Computed values

1. CsCl-type RbBr: DFT-PBEsol volume 33.9 Å³ per atom [lab value: RbBr (Fm-3m): volume = 40.65 Å³/atom (diffraction)]
2. Mo₂WVS₈ in P3m1, No. 156: PBE+D3(BJ) net moment 0.07 μB per atom
3. HfBa₄O₆ in R-3c, No. 167, biaxially strained by +0.5% in the (0001) plane: PBE0@PBE theoretical smallest direct gap 5.366 eV
4. SrCaVO4 in I4mm: PET-OMat-S (machine-learned potential) volume 13.2 Å³ per atom
5. fcc Ir: DFT-r2SCAN bulk modulus 379 GPa [lab value: bulk modulus = 355 GPa (fcc, 300 K)]
6. CuAuO2 in R-3m, at 6 GPa: DFT (LDA) density of states within about 0.2 eV of the Fermi level 0.902 states/eV per atom, mean Fermi velocity 2.745 10⁵ m/s
7. paraelectric NbLiO₃, biaxially strained by -3% in the (0001) plane: DFT-PBEsol strain normal to the (0001) plane 2.459 %
8. InNiBaF₇ in C2/c, No. 15: PBE+U net moment 0.20 μB per atom
9. AlCoRbF₆ in Imma, No. 74: PBE+U lattice constant a 7.146 Å, lattice constant b 7.255 Å, lattice constant c 10.24 Å
10. CuPr₂O₄ in I4/mmm, No. 139: rSCAN net moment 0.50 μB per atom
11. cubic CdSe in F-43m, No. 216, -1% [110] uniaxial strain: DFT (LDA) energy relative to the unstrained cell 0.442 meV/atom, uniaxial stress, positive in tension -0.444 GPa
12. CrNb₂N₃ in P-6m2, No. 187: SevenNet-l3i5 (machine-learned potential) energy of formation -0.72 eV per atom
13. wurtzite GaN, biaxially strained by -1% in the (0001) plane: DFT-PBE (remark: without LO-TO splitting) top optical phonon 665 cm⁻¹ [lab value: unstrained GaN (P63mc): highest zone-centre phonon = 692 cm⁻¹ (300 K, inelastic x-ray scattering)]
14. InGaSb2 in R-3m: PET-MAD-S 1.6 (machine-learned potential) shear modulus (Hill average) 22.92 GPa, Young's modulus (Hill average) 60.15 GPa, elastic constant C11 81.66 GPa, elastic constant C12 32.25 GPa, elastic constant C13 45.93 GPa, elastic constant C33 69.02 GPa
15. AuPdAl₂ in Fm-3m, No. 225: PET-OMat-S (machine-learned potential) shear modulus (Hill average) 19.74 GPa, Young's modulus (Hill average) 56.55 GPa, elastic constant C11 145.6 GPa, elastic constant C12 136.9 GPa, elastic constant C44 46.97 GPa, Poisson's ratio (Hill average) 0.433
16. Ni₂FeCo in P4mm, No. 99: MACE-MPA-0 (machine-learned potential) bulk modulus 182 GPa
17. Ti₂CN in R-3m, No. 166, biaxially strained by +1% in the (0001) plane: DFT-PBE volume 10.0 Å³ per atom
18. NiIrTi₂Si₂ in P2₁/m, No. 11, [001] axis strained by +1.5%, remaining dimensions unchanged: DFT-PBE energy relative to the unstrained cell 3.015 meV/atom, uniaxial stress, positive in tension 4.671 GPa
19. CrCuO₂ in C2/m, No. 12, biaxially strained by +0.5% in the (001) plane: mBJ largest spin moment on one atom 2.719 μB [lab value: CrCuO2 (R-3m): ordered moment = 2.8 μB (for Cr, give or take 0.2, the largest moment of an elliptical helix, at 5 K, by neutron diffraction, on a single crystal)]
20. zinc-blende AlP: HSEsol theoretical band gap 2.20 eV [lab value: band gap = 2.45 eV (300 K)]
21. olivine Mg₂SiO₄, -3% [100] uniaxial strain: PET-OMat-S (machine-learned potential) volume 10.5 Å³ per atom [lab value: unstrained Mg2SiO4 (Pnma): volume = 10.34 Å³/atom (diffraction)]
22. ZnSeO4, sheet: HSE06@PBE electron affinity 6.03 eV
23. MoWS₄ in P-3m1, No. 164, (0001) plane strained biaxially by +1%, remaining dimensions unchanged: PBE+D3(BJ) (remark: without LO-TO splitting) top optical phonon 463 cm⁻¹
24. GeSnS₄ in I-4, No. 82: DFT-r2SCAN energy of formation -0.42 eV per atom